Calculated properties

[PBEsol+D3] sphalerite-type CdTe (110), 18.4 Å film: ionization potential = 5.30 eV [measured: ionisation energy = 5.78 eV ((110) face)]
[GGA-PBEsol] mercury phosphide HgP4 in #14, (010)-oriented surface, 15.6 Å film: ionization potential = 4.93 eV
[HSE06@PBE] Ga2AlNP2 (100) in #44, 5.4 Å film: ionization potential = 5.49 eV
[r²SCAN] indium aluminum telluride In5AlTe6, sheet (remark: doubtful): ionization potential = 5.56 eV
[HSE06] Al2AsSb (11-20) in #160, 10.6 Å film: ionization potential = 5.41 eV
[r²SCAN] W2MoTeS2Se3, sheet (remark: doubtful): ionization potential = 5.62 eV
[revPBE+D3(BJ)] BiSb3Se3Te3 in #6, sheet, 3 layers (remark: doubtful): ionization potential = 4.29 eV
[HSE06@PBE] r-BN in R3m, sheet, 4 layers (remark: doubtful): ionization potential = 6.27 eV